DFT results

HfO$_6$Sr$_2$Zr [I4/m, tetragonal], -1.5% biaxial strain in the (001) plane by LDA (remark: doubtful) -> hole conductivity effective mass (directional harmonic mean) 0.758 m₀
MnPS$_3$ [C2/m, monoclinic], +2.25% uniaxial strain along [010] by r2SCAN+rVV10 -> lattice parameter along the a axis 5.985 angstrom, b-axis length 10.67 angstrom, unit-cell parameter c 6.738 angstrom, calculated density 2.934 g cm⁻³, avg. NN distance r$_{NN}$ 2.140 angstrom, shortest S–neighbor distance in the first coordination shell 2.024 angstrom; vs observed: MnPS3 (C2/m): a = 6.083, b = 10.534, c = 6.801 Å (powder XRD refinement, on the paper's own axes)
double perovskite MgO$_6$Sr$_2$W [I4/m, tetragonal], -2.4% biaxial strain in the (001) plane by LDA (remark: doubtful) -> hole conductivity effective mass (directional harmonic mean) 8.075 m₀
SrBaHf2O6 [P4/mmm], +0.8% biaxial strain in the (110) plane by PBE -> strain energy 1.672 meV atom⁻¹, average in-plane normal stress (+ tensile, − compressive) 2.494 GPa
Cs2AuAlI6 [P4/mmm] by PBE -> average volume per atom 40.9 Å^3/atom
ordered Sn$_{0.25}$Si$_{0.75}$O$_2$ [P-4m2, tetragonal] by rigid-ion Morse (force field) -> average volume per atom 19.6 Å^3/atom
Bi$_2$GeTe$_4$, 2D sheet, +2% uniaxial strain along a shortest lattice vector, other dimensions held by PBE0@PBE -> computed direct gap E$_g$,dir 1.415 eV
F$_4$H$_4$NSc [I4/mcm, tetragonal] by PBE+D3(BJ) -> m$_e$* 0.61 m₀
Ga3AlAs2Bi2 [P3m1] by SCAN -> computed band gap 0.00 eV
Al$_2$O$_6$PbZn [P-6m2, hexagonal], on the lattice of ZnSc2PbO6 by HSE03 -> computed band gap 0.00 eV
NbRu$_2$Si$_2$Zr [Pm, monoclinic] by PBE -> shortest Nb–neighbor distance in the first coordination shell 2.667 angstrom, longest Nb–neighbour distance in the first coordination sphere 3.447 angstrom
ordered Zr$_{0.5}$Hf$_{0.5}$O$_2$ [P2$_1$/m, monoclinic] by PBEsol -> mean Hf-site bond distance (CN = 5) 2.079 angstrom